Computed values

* Zr2Ge (I4/mcm): r²SCAN density 7.046 g/cm³, mean distance to the nearest neighbour 2.807 Å, lattice constant a 6.668 Å, lattice constant c 5.408 Å, mean distance from Ge to its 10 nearest neighbours 2.827 Å
* Ti2Nb2MoCo3 (P4mm), 2 + 2 superlattice: MS-B86bl (remark: doubtful: it includes the strain energy of another functional's geometry) formation energy -0.25 eV per atom
* orthorhombic IrSi: SCAN theoretical band gap 0.00 eV
* ZrNbC (P3m1), 1 + 1 superlattice: rSCAN density of states within about 0.4 eV of the Fermi level 0.769 states/eV per atom
* CoPdMnNi (P3m1), 3 + 3 superlattice: SevenNet-l3i5 (machine-learned potential) bulk modulus 250 GPa
* CsAuSe (Cmcm): GGA-PBEsol volume 35.5 Å³ per atom [experimental value: volume = 35.34 Å³/atom (diffraction)]
* ScCu2Ga3 (P6/mmm): GGA-PBEsol formation energy -0.31 eV per atom
* NaCaSb (F-43m): GGA-PBEsol mean electron effective mass 0.54 electron masses